formula	space group	case	measured	method	remark	result
AgGaOS	P21/c	(001) surface, 11.6 Å film	-	HLE16	-	computed minimum direct band gap 2.451 eV
CeTi2O6	P-31m	-	CeTi2O6 (C2/c): volume 12.28 Å³/atom (diffraction)	SevenNet-l3i5 (machine-learned potential)	-	average volume per atom 12 Å³/atom
La3Ru2Sn7	P2/m	Pb substituting for Sn (site 3 of 4), 1 in 14	-	HISS	-	N(E) within ~0.4 eV of E_F 0.464 states/eV per atom
La3MnGaS7	P63	P substituting for S (site 1 of 3), 1 in 14	-	PBEsol	not the ground state; doubtful: the moment doesn't fit the electron count, so bands are partly filled on this k-mesh	total spin moment m_s of the cell 8.5 μB; maximum local spin moment 3.719 μB
MgZn₃Se₄	P4̄3m	neutral magnesium-site vacancy, supercell of 32 atoms	-	r2SCAN+rVV10	doubtful: the moment doesn't fit the electron count, so bands are partly filled on this k-mesh	total spin moment m_s of the cell 0.886 μB; maximum local spin moment 0.110 μB
Sc₅SbTe₄	I4/m	neutral scandium-site vacancy (next to 2 Sb and 4 Te), 30-atom cell, chemical potentials of the pure elements	-	HSE06	doubtful: it includes the strain energy of another functional's geometry	E_form 0.3 eV
Fe₂SnBiO₆	R3	iridium-for-iron substitution (3-fold site), substitution level 1/8	-	r²SCAN	not the ground state	substitution energy 2.3 eV
LaPtAuAl₅	Imm2	-	-	PET-OMat-S (machine-learned potential)	-	polycrystalline shear modulus in the Voigt-Reuss-Hill approximation 44.84 GPa; VRH Young's modulus 115.9 GPa; ν (Hill average) 0.292; longitudinal wave speed c_L in a polycrystal 4.603 km s⁻¹; v_t (polycrystal) 2.496 km s⁻¹; elastic-constant Debye temperature T_D 309.6 K
Mg2Rh	I4/mmm	(110) surface, 8.9 Å film	-	v2-sregTM	-	computed bandgap energy 0.0 eV
Al₂Ga₂NPAs₂	C2	-	-	r²SCAN	-	mass per unit volume 4.338 g/cm^3; ⟨d_NN⟩ 2.139 Å; length of lattice vector a 11.79 Å; unit-cell edge length b 5.306 Å; lattice parameter c 5.317 Å; cell angle beta (conventional cell) 116.7 degrees
Rb₂MgFeH₆	P3̄m1	-	-	PBEsol	-	average volume per atom 15 Å³/atom
Tl₃SeF(010) surface	P2₁/m	thickness t = 6.3 Å	-	BEEF-vdW	-	electron affinity 3.3 eV